First-principles data

Within HSE, LaLuO3 in No. 13 ((2+2) SL) is found to have an atomic volume of 14.5 Å^3/atom.
Within SevenNet-l3i5 (machine-learned potential), Br2Cl4CsRb in No. 164 ((3+3) SL) is found to have an atomic volume of 35.2 Å^3/atom.
PdPtScZn in No. 119 was studied in GGA-PBEsol, where its atomic volume equals 15.3 Å^3/atom.
PdPtSi in No. 123 ((2+2) SL) was studied in GGA-PBEsol, where its atomic volume equals 15.2 Å^3/atom.
Within HSE, SnPbTe2 in P4/mmm (1 + 1 superlattice) is found to have an atomic volume of 33.4 Å^3/atom.
Within HSE, LiMgYAg in I-4m2 (3 + 3 superlattice) is found to have an atomic volume of 22.2 Å^3/atom.
Fe2PdPtSi2 in No. 99 was studied in GGA-PBEsol, where its atomic volume equals 12.7 Å^3/atom.
Within GGA-PBEsol, Co2Si2Zr in No. 139 is found to have an atomic volume of 13.2 Å^3/atom.
Cl2Eu2FH in No. 115 ((1+1) SL) was studied in GGA-PBEsol, where its atomic volume equals 18.0 Å^3/atom.
CLu3Pb in No. 221 was studied in GGA-PBEsol, where its atomic volume equals 21.0 Å^3/atom.
Within rigid-ion Morse (force field), CaMnO2 in No. 123 ((1+1) SL) (remark: not the ground state) is found to have an atomic volume of 12.5 Å^3/atom.
Within DFT-LDA, SrCaAg2AsP in P3m1 (1 + 1 superlattice) (remark: doubtful: this method may have relaxed the cell to another structure than the given one) is found to have an atomic volume of 21.3 Å^3/atom.
Mn4Pt in No. 87 was studied in r²SCAN (remark: not the ground state; doubtful), where its atomic volume equals 11.5 Å^3/atom.
Within r²SCAN, ordered NbSe0.5S0.5 in No. 25 ((1+1) SL) is found to have an atomic volume of 16.8 Å^3/atom.
Within PET-OMat-S (machine-learned potential), GaGeScTe in No. 10 ((1+1) SL) is found to have an atomic volume of 23.7 Å^3/atom.
Within r2SCAN+rVV10, SSn in No. 11 is found to have an atomic volume of 24.3 Å^3/atom. Measurements on SSn (Pnma) find a volume of 24.31 Å³/atom (diffraction).
Cu4GeS3Se3Ti in No. 8 ((2+2) SL) was studied in r²SCAN, where its atomic volume equals 19.9 Å^3/atom.
HfNbSSeTe2 in No. 156 ((1+1) SL) was studied in rVV10, where its atomic volume equals 26.0 Å^3/atom.
Co3Ni3Pt2 in No. 59 ((2+2) SL) was studied in DFT-LDA, where its atomic volume equals 11.3 Å^3/atom.
Within r²SCAN, W2IrPt in Pmm2 (1 + 1 superlattice) is found to have an atomic volume of 15.1 Å^3/atom.
Within GGA-PBEsol, BaLu2O2 in I4/mmm is found to have an atomic volume of 26.2 Å^3/atom.
Within PET-OMat-S (machine-learned potential), CoHfNiSi3 in No. 160 is found to have an atomic volume of 14.6 Å^3/atom.
HfInNZr in No. 13 ((2+2) SL) was studied in MACE-MPA-0 (machine-learned potential), where its atomic volume equals 17.2 Å^3/atom.
AlRuTi in No. 47 ((1+1) SL) was studied in GGA-PBEsol, where its atomic volume equals 14.2 Å^3/atom.
AlFeLa2O6 in No. 225 ((1+1) SL) was studied in MACE-MPA-0 (machine-learned potential), where its atomic volume equals 11.6 Å^3/atom.
Within DFT-LDA, Ti2SeS in P-6m2 (1 + 1 superlattice) is found to have an atomic volume of 15.0 Å^3/atom.
InGaAl2Sb2As2 in P222 (2 + 2 superlattice) was studied in r²SCAN, where its atomic volume equals 22.1 Å^3/atom.
Cu2HfP2SiSnZr in No. 25 ((1+1) SL) was studied in GGA-PBEsol, where its atomic volume equals 15.8 Å^3/atom.
Within GGA-PBEsol, 4H-GeC in P63mc is found to have an atomic volume of 11.9 Å^3/atom.
Within HSE, La2Lu2OSi2 in No. 139 is found to have an atomic volume of 23.2 Å^3/atom.
Within DFT-LDA, Ga2S2Te in No. 109 is found to have an atomic volume of 24.4 Å^3/atom.
Within GGA-PBEsol, AuIn3La in No. 107 is found to have an atomic volume of 24.8 Å^3/atom.